DFT results

DFT-PBEsol predicts that CuK4CsO2Se in P4/mmm has a shear modulus (VRH average) of 11.28 GPa, an E_VRH of 29.50 GPa, an elastic stiffness c11 of 45.12 GPa, an elastic stiffness c12 of 11.46 GPa and an elastic stiffness c13 of 14.63 GPa.
In experiments on Zn2SiO4 (R-3) at ambient pressure, the volume is 12.46 Å³/atom (diffraction). TM predicts that zinc silicate (Zn2SiO4) in I-42m (external pressure of 3 GPa) has an average volume per atom of 12.0 Å3/atom.
hybrid DFT (HSE06) predicts that intermetallic NbCu4 in I4/m has a formation enthalpy of 0.18 eV per atom.
hybrid DFT (HSE06) predicts that Ru2AlSi (ruthenium aluminum silicide) in Fm-3m has a DOS near EF (about ±0.2 eV) of 0.217 states/eV per atom and a mean Fermi velocity ⟨vF⟩ of 10.47 10⁵ m/s.
hybrid DFT (HSE06) gives Mo2W2SiGe7 in I4mm a computed bandgap of 0.00 eV.
WC predicts that Ca4PBiBrCl in P2/m (remark: doubtful: it includes the strain energy of another functional's geometry) has a mixing enthalpy with respect to P2/m Ca4PBiBr2 and P2/m Ca4PBiCl2 of 10.80 meV atom⁻¹.
vdW-DF-cx gives Al4P3As in R3m an average volume per atom of 21.1 Å3/atom.
DFT (r2SCAN) predicts that GeSi5 in P2/m has a bulk modulus B of 94 GPa.
SevenNet-0+D3(BJ) (machine-learned potential) predicts that copper metasilicate (CuSiO3) in Pmma (+1% isotropic strain within the (001) plane) (remark: not the ground state) has a strain energy per atom of 1.007 meV atom⁻¹ and an average in-plane stress (tensile positive) of 1.415 GPa.
DFT-PBEsol predicts that intermetallic Ta4NbMo in Amm2 has a longitudinal wave velocity of the polycrystalline aggregate of 4.483 km/s, a speed of sound (shear waves, polycrystal) of 2.045 km/s and a Debye temperature from elastic constants of 266.0 K.
r2SCAN+D3(BJ) predicts that intermetallic Ti3RhAl3Sn2 in P-62m (fixed Sc3RhAl3Sn2 cell) has a DOS near EF (about ±0.2 eV) of 0.600 states/eV per atom, a spin polarisation in the vicinity of the Fermi level of 44.48 % and a largest local spin magnetic moment μ_spin of 0.808 μ_B.
DFT (r2SCAN) gives La4Ti2MgZnN2 in I4/mmm a lowest zone-center optical phonon frequency (negative if imaginary) of 36.82 cm⁻¹.